LuIn2AlO6 in R3; r2SCAN; average volume per atom: 12 Å³/atom
clausthalite (PbSe); PBE; average volume per atom: 30 Å³/atom [measured: volume = 28.67 Å³/atom (298 K, diffraction)]
Ti2NbTa2C5 in R3m, -1.5% uniaxial strain along [0001]; r2SCAN; average volume per atom: 11 Å³/atom
W3MoTe8 in Pm; vdW-DF-cx; average volume per atom: 25 Å³/atom
Ag3PS3 in R3c; r2SCAN; average volume per atom: 21 Å³/atom
delta-GaSe in P63mc; vdW-DF-C09; average volume per atom: 24 Å³/atom [measured: volume = 24.41 Å³/atom (diffraction)]
Zr3HfO8 in Pmm2, +0.75% uniaxial strain along [100]; SevenNet-l3i5 (machine-learned potential); average volume per atom: 12 Å³/atom
MnPdOSe in Cm; LDA; average volume per atom: 14 Å³/atom
ordered Ba0.5Sr0.5Pt5 in P6/mmm, -2% equibiaxial strain in (0001); PBE; average volume per atom: 19 Å³/atom
ZrTiVN3 in P3m1; PBE; average volume per atom: 10 Å³/atom
Hf8O13 in R-3, -1.6% equibiaxial strain in (10-10); PET-MAD-S 1.6+D3(BJ) (machine-learned potential); average volume per atom: 14 Å³/atom
rock-salt TiN, at a pressure of 6 GPa; PBEsol; average volume per atom: 9 Å³/atom [measured: TiN (Fm-3m) at ambient pressure: volume = 9.51 Å³/atom (diffraction)]
Bi2O2Se in I4/mmm, -1.6% uniaxial strain parallel to [001]; PBEsol; average volume per atom: 18 Å³/atom [measured: unstrained Bi2O2Se (I4/mmm): volume = 18.49 Å³/atom (diffraction)]
zinc-blende Sn0.5Ge0.5; r²SCAN+rVV10; average volume per atom: 29 Å³/atom
HfPd5 in F-43m, at a pressure of 2.5 GPa; PET-OMat-S (machine-learned potential); average volume per atom: 16 Å³/atom
4H-ZnS, -0.8% equibiaxial strain in (10-10); Stillinger-Weber (force field); average volume per atom: 20 Å³/atom [measured: unstrained ZnS (4-layer polytype, P63mc): volume = 19.81 Å³/atom (diffraction)]
In2GaAl3N6 in Cm; PET-OMat-S (machine-learned potential); average volume per atom: 12 Å³/atom
1T-PtSe2 in P-3m1; optB88-vdW; average volume per atom: 22 Å³/atom [measured: volume = 20.18 Å³/atom (diffraction)]
BiCuCoSn in P3m1; LDA; average volume per atom: 18 Å³/atom
ScTaSn2 in Pmn2_1; PBEsol; average volume per atom: 21 Å³/atom
CaCo2SnO6 in R32, at a pressure of 9 GPa; PBEsol; average volume per atom: 9 Å³/atom
VSe2 in P-3m1, +1.5% equibiaxial strain in (0001); PBE+D3(BJ); average volume per atom: 19 Å³/atom
Bi3SbTe6 in R3m, -2% biaxial strain in the (0001) plane; GFN1-xTB (tight binding); average volume per atom: 30 Å³/atom
Gd3Y2Zn2 in P6_3/mmc; PBE+U; average volume per atom: 28 Å³/atom
KBi2 in Fd-3m; PBE; average volume per atom: 37 Å³/atom
Sr2PbRuO6 in P4/mmm; LDA; average volume per atom: 13 Å³/atom
TaNb2N3 in P-6m2, -1.5% equibiaxial strain in (0001); PBEsol; average volume per atom: 10 Å³/atom
CuSn2ZnO4 in P4mm, at a pressure of 1.5 GPa; r²SCAN+D3(BJ); average volume per atom: 14 Å³/atom
InGaAl4Sb6 in P3m1, -0.8% biaxial strain in the (0001) plane; PBE; average volume per atom: 31 Å³/atom
HfWCN in R3m; PBE; average volume per atom: 11 Å³/atom
AgH4GaO4 in P2/m, at a pressure of 2 GPa; PBE+D3(BJ); average volume per atom: 9 Å³/atom
ordered Ge0.9375Si0.0625 in Pm, at a pressure of 1 GPa; PET-MAD-S 1.6 (machine-learned potential); average volume per atom: 22 Å³/atom